anti-CdCl2-type Cs2O, pressurized to 4.5 GPa; PET-OMAD-S (machine-learned potential); mean atomic volume 26.3 Å^3/atom [measured: Cs2O (R-3m) at ambient pressure: volume = 33.10 Å³/atom (diffraction)]
CaMg2Bi2 (P-3m1); r2SCAN; mean atomic volume 30.1 Å^3/atom [measured: volume = 29.57 Å³/atom (173 K, diffraction)]
B2 AgMg (Pm-3m), +3% biaxial strain parallel to (001); LDA (remark: doubtful: the k-mesh, or the interpolation on it, may be too coarse); mean atomic volume 17.5 Å^3/atom [measured: unstrained AgMg (Pm-3m): volume = 18.00 Å³/atom (diffraction)]
CaZn2Sb2 (P-3m1), at 6 GPa; PBEsol; mean atomic volume 22.5 Å^3/atom [measured: CaZn2Sb2 (P-3m1) at ambient pressure: volume = 25.50 Å³/atom (diffraction)]
ordered YCd0.5Hg0.5 (P4/mmm); PBEsol; mean atomic volume 24.8 Å^3/atom
CdTi3C (Pm-3m); LDA; mean atomic volume 14.4 Å^3/atom
BiK2Cs (Fm-3m); MS2; mean atomic volume 42.6 Å^3/atom
TaVC2 (P-6m2); PBEsol; mean atomic volume 11.7 Å^3/atom
PbZnS2 (P-4m2); PET-OMAD-S (machine-learned potential); mean atomic volume 25.8 Å^3/atom
Ga3Nb (I4/mmm); PBEsol; mean atomic volume 15.4 Å^3/atom [measured: volume = 15.65 Å³/atom (293 K, diffraction)]
Al2AsSb (P-4m2); PET-OMat-S (machine-learned potential); mean atomic volume 26.8 Å^3/atom
ordered AlP0.5As0.5 (P3m1), -2.4% biaxial strain parallel to (11-20); GFN1-xTB (tight binding); mean atomic volume 20.9 Å^3/atom
hexagonal WC (P-6m2), +3% biaxial strain in the (0001) plane; PBE; mean atomic volume 11.1 Å^3/atom [measured: unstrained WC (P-6m2): volume = 10.38 Å³/atom (300 K, diffraction)]
zinc-blende SiC, +1% strain applied along the [110] axis; Vashishta (force field); mean atomic volume 10.4 Å^3/atom [measured: unstrained SiC (F-43m): volume = 10.35 Å³/atom (diffraction)]
rock-salt SrTe (Fm-3m), +1.2% biaxial strain parallel to (110); LDA; mean atomic volume 35.6 Å^3/atom
AlB2-type ZrB2 (P6/mmm), at 10 GPa; r2SCAN; mean atomic volume 9.9 Å^3/atom [measured: ZrB2 (P6/mmm) at ambient pressure: volume = 10.18 Å³/atom (diffraction)]
Ni2Y (Fd-3m); LDA; mean atomic volume 14.2 Å^3/atom [measured: volume = 15.43 Å³/atom (diffraction)]
fluorite CaF2; LDA; mean atomic volume 12.6 Å^3/atom [measured: volume = 13.58 Å³/atom (diffraction)]
cubic AlP, +2% biaxial strain parallel to (001); r2SCAN; mean atomic volume 20.9 Å^3/atom
delta-TiH2 (Fm-3m); LDA; mean atomic volume 6.8 Å^3/atom [measured: volume = 7.42 Å³/atom (diffraction)]
ε-TaN (P-62m); PET-OMat-S (machine-learned potential); mean atomic volume 11.6 Å^3/atom [measured: volume = 11.34 Å³/atom (diffraction)]
SnZnLu (F-43m); PET-OMAD-S (machine-learned potential); mean atomic volume 22.4 Å^3/atom
KAgF4 (I4/mcm); LDA; mean atomic volume 14.9 Å^3/atom [measured: volume = 16.17 Å³/atom (diffraction)]
Nb2VN3 (P-6m2); r2SCAN; mean atomic volume 10.1 Å^3/atom